First-principles data

Q: What does PBE+D3(BJ) give for 3R-tungsten disulfide (space group R3m, no. 160)?
A: The bulk modulus K is 66 GPa.
When WS2 (P63/mmc) is measured, the bulk modulus is 61 GPa.

Q: What does RPBE give for NiAl₂ intermetallic (space group Immm, no. 71)?
A: The bulk modulus K is 131 GPa.

Task: estimate the MACE-MPA-0 (machine-learned potential) result for SnGe₂O₆ (space group C2, no. 5).
Answer: bulk modulus K 26 GPa

Task: estimate the GGA-PBEsol result for niobium phosphide (NbP) (space group P6̄m2, no. 187).
Answer: bulk modulus K 200 GPa
Measurements on NbP (I41md) find a bulk modulus of 207 GPa (synchrotron XRD in a diamond anvil cell).

Task: estimate the GGA-PBEsol result for PdRu intermetallic (space group P4/mmm, no. 123).
Answer: bulk modulus K 272 GPa

Q: What does PET-OMAD-S (machine-learned potential) give for Nb₂Mo₄IrPt intermetallic (space group Pm, no. 6)?
A: The bulk modulus K is 249 GPa.

Task: estimate the PW91 result for ScV₂N₂Br (space group P6̄m2, no. 187).
Answer: bulk modulus K 147 GPa

Task: estimate the PET-OMat-S+D3(BJ) (machine-learned potential) result for Mg4SSe2Te (space group Pm).
Answer: bulk modulus K 47 GPa